DFT results

Hf2CTe2 (space group #139) was studied in rev-vdW-DF2, where its unit-cell edge length a equals 4.429 angstrom, its c equals 13.00 angstrom, its density ρ equals 8.130 g/cm^3 and its mean nearest-neighbor separation equals 2.520 angstrom.

Within DFT (PBEsol), NaZnHBr2 (space group #47) (at 5 GPa) is found to have a unit-cell edge length a of 3.404 angstrom, a lattice parameter b of 3.591 angstrom, a c of 7.162 angstrom, a density ρ of 4.727 g/cm^3, a mean nearest-neighbor separation of 2.326 angstrom and a minimum first-shell coordination distance d_min of Na of 2.987 angstrom.

Within DFT (PBE), MnFePtNi (space group Pmm2) (-0.5% biaxial strain in the (001) plane) is found to have a unit-cell edge length a of 2.714 angstrom, a lattice parameter b of 3.567 angstrom, a c of 5.421 angstrom, a density ρ of 11.53 g/cm^3, a mean nearest-neighbor separation of 2.596 angstrom and a minimum first-shell coordination distance d_min of Mn of 2.601 angstrom.

K2VOF5 (space group #15) was studied in PBE+U, where its unit-cell edge length a equals 8.557 angstrom, its lattice parameter b equals 8.849 angstrom, its c equals 8.307 angstrom and its angle between the a and c axes of the conventional cell equals 90.60 °.

As measured, unstrained PbAl2S4 (tetragonal) has a density of 4.17 g/cm³ (directly measured, not X-ray). Within DFT (PBEsol), PbAl2S4 (space group Cccm) (+2% biaxial strain in the (001) plane) is found to have a unit-cell edge length a of 6.035 angstrom, a lattice parameter b of 10.49 angstrom, a c of 10.20 angstrom, a density ρ of 4.003 g/cm^3, a mean nearest-neighbor separation of 2.382 angstrom and a minimum first-shell coordination distance d_min of Al of 2.267 angstrom.

Within DFT (PBEsol), Ta2WRu (space group #123) (-3% uniaxial strain along [110]) is found to have a unit-cell edge length a of 3.150 angstrom, a c of 6.402 angstrom, a density ρ of 16.93 g/cm^3, a mean nearest-neighbor separation of 2.701 angstrom, a minimum first-shell coordination distance d_min of Ta of 2.700 angstrom and a maximum first-shell Ta–neighbour separation r_max of 2.785 angstrom.

When unstrained SiO2 (α) is measured, the density is 2.6 g/cm³. Within r2SCAN meta-GGA, moganite (silicon(IV) oxide) (space group #15) (+2% uniaxial strain along [001]) is found to have a unit-cell edge length a of 13.88 angstrom, a lattice parameter b of 4.855 angstrom, a c of 8.898 angstrom, a density ρ of 2.587 g/cm^3, a mean nearest-neighbor separation of 1.612 angstrom and a minimum first-shell coordination distance d_min of Si of 1.611 angstrom.

In experiments on MnTe (NiAs type, P63/mmc) at ambient pressure, a = 4.12, c = 6.7 Å (composition may deviate from nominal). In experiments on MnTe (hexagonal, P63/mmc) at ambient pressure, the density is 6 g/cm³ (298 K). manganese monotelluride (space group #194) (at 6 GPa) was studied in DFT (PBEsol), where its unit-cell edge length a equals 3.801 angstrom, its c equals 5.946 angstrom, its density ρ equals 8.149 g/cm^3, its mean nearest-neighbor separation equals 2.651 angstrom, its minimum first-shell coordination distance d_min of Mn equals 2.651 angstrom and its maximum first-shell Mn–neighbour separation r_max equals 2.973 angstrom.

Within DFT (PBE), Bi2TiWO8 (space group C2) is found to have a unit-cell edge length a of 7.118 angstrom, a lattice parameter b of 11.45 angstrom, a c of 5.048 angstrom, a density ρ of 8.093 g/cm^3, a mean nearest-neighbor separation of 1.948 angstrom and an angle between the a and c axes of the conventional cell of 129.2 °.

Within DFT (PBEsol), ordered Ga1.5Al0.5O3 (space group #8) (+2% uniaxial strain along [010]) is found to have a unit-cell edge length a of 12.03 angstrom, a lattice parameter b of 3.066 angstrom, a c of 5.777 angstrom, a density ρ of 5.338 g/cm^3, a mean nearest-neighbor separation of 1.858 angstrom and a minimum first-shell coordination distance d_min of Ga of 1.834 angstrom.

Within DFT (PBE), BaSm2FeS5 (space group I4/mcm) is found to have a unit-cell edge length a of 7.807 angstrom and a c of 13.45 angstrom.

Within DFT (PBEsol), CoNi2Al3 (space group #123) is found to have a unit-cell edge length a of 2.828 angstrom, a c of 8.733 angstrom, a density ρ of 6.116 g/cm^3, a mean nearest-neighbor separation of 2.469 angstrom, a minimum first-shell coordination distance d_min of Ni of 2.477 angstrom and a maximum first-shell Ni–neighbour separation r_max of 2.483 angstrom.

ordered W0.5Mo0.5S1.75Se0.25 (space group #8) (+1% uniaxial strain along [001]) was studied in PBE+D3(BJ), where its unit-cell edge length a equals 24.97 angstrom, its lattice parameter b equals 3.161 angstrom, its c equals 5.537 angstrom, its density ρ equals 6.724 g/cm^3, its mean nearest-neighbor separation equals 2.414 angstrom and its minimum first-shell coordination distance d_min of S equals 2.400 angstrom.

Mo2Re2ZnAl (space group #8) was studied in DFT (PBEsol), where its unit-cell edge length a equals 9.465 angstrom, its lattice parameter b equals 3.125 angstrom, its c equals 6.274 angstrom, its density ρ equals 12.46 g/cm^3, its mean nearest-neighbor separation equals 2.621 angstrom and its angle between the a and c axes of the conventional cell equals 109.4 °.

Experimentally, Na2FeO4 (Cmcm) has a = 5.675, b = 9.349, c = 7.16 Å (powder, diffraction cell quoted from ICSD 50478, on the paper's own axes). Within DFT (PBE), sodium ferrate(VI) (space group #63) (spins alternating (001) planes) is found to have a unit-cell edge length a of 5.896 angstrom, a lattice parameter b of 9.349 angstrom, a c of 7.218 angstrom, a density ρ of 2.768 g/cm^3 and a mean nearest-neighbor separation of 1.864 angstrom.

Mn2Cu9Bi3 (space group #38) was studied in DFT (PBE), where its unit-cell edge length a equals 4.237 angstrom, its lattice parameter b equals 19.37 angstrom and its c equals 5.616 angstrom.

When unstrained Si3N4 (α, P31c) is measured, a = 7.753, c = 5.618 Å (X-ray diffraction) and the density is 3.184 g/cm³ (theoretical density from lattice constants). Within DFT (PBE), alpha-trisilicon tetranitride (space group #159) (+0.75% biaxial strain in the (0001) plane) is found to have a unit-cell edge length a of 7.868 angstrom, a c of 5.638 angstrom, a density ρ of 3.083 g/cm^3, a mean nearest-neighbor separation of 1.744 angstrom, a minimum first-shell coordination distance d_min of N of 1.737 angstrom and a maximum first-shell N–neighbour separation r_max of 1.765 angstrom.

ordered Zr0.25Ti0.75GeSi (space group #5) (-1% uniaxial strain along [001]) was studied in r2SCAN meta-GGA, where its unit-cell edge length a equals 8.554 angstrom, its lattice parameter b equals 5.011 angstrom, its c equals 8.670 angstrom, its density ρ equals 5.699 g/cm^3, its mean nearest-neighbor separation equals 2.566 angstrom and its minimum first-shell coordination distance d_min of Ti equals 2.568 angstrom.

Within DFT (PBE), Mn4FeC2 (space group #1) is found to have a unit-cell edge length a of 4.476 angstrom, a lattice parameter b of 4.963 angstrom and a c of 6.224 angstrom.

Hf4Al2CN (space group #164) (+1.5% biaxial strain in the (0001) plane) was studied in DFT (PBEsol), where its unit-cell edge length a equals 3.252 angstrom, its c equals 14.05 angstrom, its density ρ equals 10.24 g/cm^3, its mean nearest-neighbor separation equals 2.418 angstrom, its minimum first-shell coordination distance d_min of Al equals 2.942 angstrom and its maximum first-shell Al–neighbour separation r_max equals 3.252 angstrom.

Within DFT (PBE), Cs4SnPI3 (space group #187) is found to have a unit-cell edge length a of 11.03 angstrom, a c of 4.998 angstrom, a density ρ of 3.351 g/cm^3, a mean nearest-neighbor separation of 3.495 angstrom, a minimum first-shell coordination distance d_min of Cs of 3.547 angstrom and a maximum first-shell Cs–neighbour separation r_max of 4.339 angstrom.

Within DFT (PBE), In4Al4As7Sb (space group Pm) (+0.5% biaxial strain in the (001) plane) is found to have a unit-cell edge length a of 8.547 angstrom, a lattice parameter b of 4.278 angstrom, a c of 11.94 angstrom, a density ρ of 4.614 g/cm^3, a mean nearest-neighbor separation of 2.551 angstrom and a minimum first-shell coordination distance d_min of In of 2.645 angstrom.

Within DFT (PBE), Fe3Pt6Ni2Ag (space group #12) (+1.2% biaxial strain in the (010) plane) is found to have a unit-cell edge length a of 9.440 angstrom, a lattice parameter b of 5.486 angstrom, a c of 6.738 angstrom, a density ρ of 14.89 g/cm^3, a mean nearest-neighbor separation of 2.670 angstrom and a minimum first-shell coordination distance d_min of Ni of 2.679 angstrom.

Y2NBr3 (space group #72) was studied in r2SCAN meta-GGA, where its unit-cell edge length a equals 6.991 angstrom, its lattice parameter b equals 13.42 angstrom, its c equals 6.245 angstrom, its density ρ equals 4.891 g/cm^3, its mean nearest-neighbor separation equals 2.584 angstrom and its minimum first-shell coordination distance d_min of Y equals 2.257 angstrom.